First-principles data

Crystal; Symmetry; Method; Atomic volume [Å3/atom]; lab value
D03 Fe3Ga; -; B3LYP; 13.2; Fe3Ga (Pm-3m): volume = 12.67 Å³/atom (diffraction)
antifluorite dipotassium oxide; -; HSEsol; 20.8; volume = 22.22 Å³/atom (diffraction)
CaF2; Fm-3m; PBE; 13.9; volume = 13.59 Å³/atom (298 K, diffraction)
face-centered cubic rhodium metal; -; AM05; 13.4; volume = 13.75 Å³/atom (diffraction)